Calculated properties

| formula | symmetry | theory | result | measured |
|---|---|---|---|---|
| orthorhombic SiP2 | Pnma | HSE06 | theoretical least direct gap 2.10 eV | smallest direct gap 2.26 eV (orthorhombic layered, polarisation-resolved reflectance contrast) |
| Mg7H10F4 | C2/m | HSE06 | theoretical least direct gap 6.19 eV; density 1.29 g/cm³; energy above competing phases 51 meV/atom | - |
| YAuS₂ | #113 | HSE06 | theoretical least direct gap 1.43 eV | - |
| RbTlTi₂O₅ | #8 | HSE06 | theoretical least direct gap 3.84 eV | - |